Crystal, Symmetry, Functional, Mean atomic volume [Å³ per atom], experimental value
LiNbO3, I4/m, r2SCAN, 18, "LiNbO3 (R3c): volume 10.61 Å³/atom (293 K, diffraction)"
Ca3MgSe4, I4/mmm, HSE06, 25, -
Y2Be7S, R32, r2SCAN, 14, -
Pd2(OH)F3, P2_1, r2SCAN, 12, -
Nb9O18I10, C2/m, r2SCAN+rVV10, 20, -
VMoCl6, P-62m, r2SCAN+U+rVV10, 25, -
Fe2MnSb, Cmcm, r2SCAN, 16, -
Cs2RbCrF6, Fm-3m, r2SCAN, 19, -